## chalcopyrite LiAlTe2
hybrid DFT (HSE06) results
theoretical least direct gap: 3.12 eV
density: 4.01 g/cm³
energy above competing phases: -68 meV/atom

## Ba2BiBr (R-3m)
r²SCAN+rVV10 results
hole mass in the heaviest direction: 2.40 mₑ
holes' distance to the next band at their edge: 0.00 eV
electrons' least distance to the next band, among the states near their edge: 1.84 eV
holes' least distance to the next band, among the states near their edge: 0.00 eV
limited density-of-states mass of the electrons: 1.01 mₑ

## YCrF6 (R-3)
r²SCAN+U results
formation energy: -3.61 eV per atom

## Ta2WMo (Fm-3m)
phonons alone in r²SCAN, at 300 K results
mean free path of electrons at 300 K in r2SCAN: 11.9 nm

## Ni3P (R3)
DFT (r2SCAN) results
volume: 10.8 Å³ per atom
measured: Ni3P (I-4): volume = 10.98 Å³/atom (diffraction)

## InZrS2 (R3m)
DFT (r2SCAN) results
density: 4.78 g/cm³
energy above competing phases: 45 meV/atom
cohesive energy: 4.80 eV/atom
states at Fermi level: 0.49 per eV per atom

## CaTc2Ge2 (I4/mmm)
DFT (PBE) results
formation energy: -0.27 eV per atom

## Na2TiAs2 (Ibam)
r²SCAN+rVV10 results
density: 3.21 g/cm³
energy above competing phases: 78 meV/atom
cohesive energy: 3.36 eV/atom

## Heusler Cu2TiIn (Fm-3m)
DFT (r2SCAN) results
density: 8.08 g/cm³
energy above competing phases: 3 meV/atom
cohesive energy: 3.87 eV/atom
states at Fermi level: 0.45 per eV per atom

## NaBiO2 (C2/c)
r²SCAN+rVV10 results
volume: 15.1 Å³ per atom
measured: volume = 15.60 Å³/atom (diffraction)

## Sc2TaMoC4 (Imma)
DFT (r2SCAN) results
formation energy: -0.63 eV per atom

## CsHgScI6 (P2/m)
DFT (r2SCAN) results
electron effective mass: 0.59 electron masses

## BaMgScF7 (Amm2)
hybrid DFT (HSE06) results
theoretical band gap: 8.28 eV

## K4Al3Si3O12Cl (P-43n)
DFT (r2SCAN) results
electronic permittivity: 2.20
lowest optical vibration at Γ: 55 cm⁻¹
highest vibration at Γ, with the longitudinal shift: 1113 cm⁻¹
mean frequency of the polar vibrations: 215 cm⁻¹

## K2Nb2Si3O12 (C2/c)
DFT (r2SCAN) results
volume: 14.0 Å³ per atom

## LiSrIn (Pnma), wavelength: 300, thickness: 10
PBE, from the optical spectrum results
plasma energy of the free electrons: 1.80 eV